Formula & Space group & Case & Functional & Remark & Result & measured \\
\hline
LaAuSeTe & R-3m & - & r²SCAN+SOC & - & DOS within ~0.2 eV of EF 0.022 states/eV per atom & - \\
NbMo5 & No. 65 & - & r²SCAN+SOC & - & DOS within ~0.2 eV of EF 0.498 states/eV per atom & - \\
Mg3MoP4 & No. 31 & - & HISS+SOC & - & theoretical smallest direct gap 1.680 eV & - \\
orthorhombic BeSiN2 & - & +1.6% biaxial strain in the (001) plane & r²SCAN & - & longest Be bond length in the first coordination shell 1.809 angstrom; strain along the (001) plane normal -0.466 % & - \\
Ti3S5Se & No. 146 & - & r²SCAN+D3(BJ)-ATM+SOC & - & DOS within ~0.2 eV of EF 0.083 states/eV per atom & - \\
Al4PAs2Sb & No. 121 & +1% uniaxial strain along [100] & r²SCAN & without LO-TO splitting & highest Γ-point phonon frequency 408 cm^-1 & - \\
Zn2GeSiSbP3 & No. 1 & - & r²SCAN & - & V/N 21.3 Å³ per atom & - \\
D022 TaPd3 & I4/mmm & - & HSE & doubtful: it includes the strain energy of another functional's geometry & formation energy -0.62 eV per atom & formation enthalpy -0.3742 eV/atom (direct synthesis calorimetry at 1473 K) \\